Simulation summary

[SevenNet-0 (machine-learned potential)] Si4GeC2Sn (Pm), +4.5% biaxial strain in the (100) plane: average volume per atom = 17.1 Å^3/atom
[r2SCAN meta-GGA] wurtzite aluminum antimonide: bulk modulus = 56 GPa; vs observed: AlSb (zincblende, F-43m): bulk modulus = 58 GPa
[DFT-LDA] B1 strontium oxide: computed E_g (direct) = 3.225 eV; vs observed: smallest direct gap = 5.79 eV (NaCl structure, 2 K, at X)
[GGA-PBE] CoPd (R-3m): average volume per atom = 13.4 Å^3/atom
[GGA-PBE] Al4P3Sb (Amm2): CBM effective mass = 0.31 m₀
[GGA-PBEsol] TiNbAl4 (Amm2): electronic DOS in a window of about ±0.2 eV centered on the Fermi energy = 0.416 states/eV per atom
[r2SCAN+rVV10] CdSnO2 (P4mm), at 4.5 GPa: CBM effective mass = 0.33 m₀
[GGA-PBEsol] ZrTaC2 (R-3m), +2.4% uniaxial strain along [0001]: average volume per atom = 11.9 Å^3/atom
[AM05] Mn6Zn2BN (P4/mmm): electronic DOS in a window of about ±0.2 eV centered on the Fermi energy = 0.681 states/eV per atom, spin polarisation of the electronic states near the Fermi level = -33.72 %, maximum local spin moment = 2.491 μ_B
[WC] Zr2CrB2 (P4/mbm), no spin: electronic DOS in a window of about ±0.2 eV centered on the Fermi energy = 0.722 states/eV per atom
[GGA-PBE] Co2CuAl3 (C2/m), -3.6% biaxial strain in the (001) plane: electronic DOS in a window of about ±0.2 eV centered on the Fermi energy = 0.607 states/eV per atom, spin polarisation of the electronic states near the Fermi level = -23.23 %, maximum local spin moment = 0.516 μ_B, strain energy per atom = 28.29 meV per atom, average in-plane normal stress (+ tensile, − compressive) = -9.906 GPa
[rSCAN] HfPbSi2O8 (I-4m2): computed E_g (direct) = 1.396 eV
[rev-vdW-DF2] NaInF4 (R-3m): formation energy = -2.63 eV per atom
[revPBE] barium iron tantalate (Ba2FeTaO6) (P4/mmm) (remark: not the ground state): magnetic moment per atom = 0.42 μB/atom
[GGA-PBE] Na2ZnPbO4 (C2221) (remark: doubtful: it includes the strain energy of another functional's geometry): formation energy = -1.27 eV per atom
[r2SCAN meta-GGA] HfZr2N3 (I4/mmm), on the lattice of HfTi2N3: electronic DOS in a window of about ±0.2 eV centered on the Fermi energy = 0.263 states/eV per atom
[DFT-LDA] Mo3ReS6Se2 (Cm): electronic DOS in a window of about ±0.4 eV centered on the Fermi energy = 0.229 states/eV per atom
[PET-OMat-S+D3(BJ) (machine-learned potential)] t-selenium: average volume per atom = 25.3 Å^3/atom; vs observed: volume = 26.10 Å³/atom (diffraction)
[r2SCAN+rVV10] Hg4SeS3 (P-43m): average volume per atom = 26.6 Å^3/atom
[GGA-PBEsol] NaLiTa2O6 (R3): c13 = 76.14 GPa, c33 = 241.2 GPa, c44 = 78.78 GPa, VRH Poisson's ratio = 0.224, polycrystalline longitudinal sound velocity = 5.675 km s⁻¹, polycrystalline shear wave velocity = 3.383 km s⁻¹
[GW (G0W0 from PBE)] CaCd2As2 (P-3m1), +1.5% biaxial strain in the (0001) plane: computed E_g (direct) = 0.539 eV
[PET-OMat-S (machine-learned potential)] K3BaSe2Br (P4/mmm) (remark: without LO-TO splitting): highest Γ-point phonon frequency = 125 cm⁻¹
[GGA-PBEsol] Y2MnFeO6 (P-6m2), at 4 GPa (remark: not the ground state): cell parameter a = 3.538 angstrom, cell parameter along the c axis = 11.04 angstrom, density = 5.337 g/cm^3, avg. NN distance r_NN = 1.956 angstrom, shortest bond length from Fe to its first coordination sphere = 1.831 angstrom, longest Fe–X distance (X = first-shell neighbor) = 2.043 angstrom
[r2SCAN meta-GGA] tin carbide (SnC) (F-43m), on the lattice of TiC: hole conductivity effective mass (directional harmonic mean) = 0.293 m₀, polycrystalline shear modulus in the Voigt-Reuss-Hill approximation = 91.41 GPa, VRH Young's modulus = 249.6 GPa, c11 = 373.6 GPa, c12 = 277.2 GPa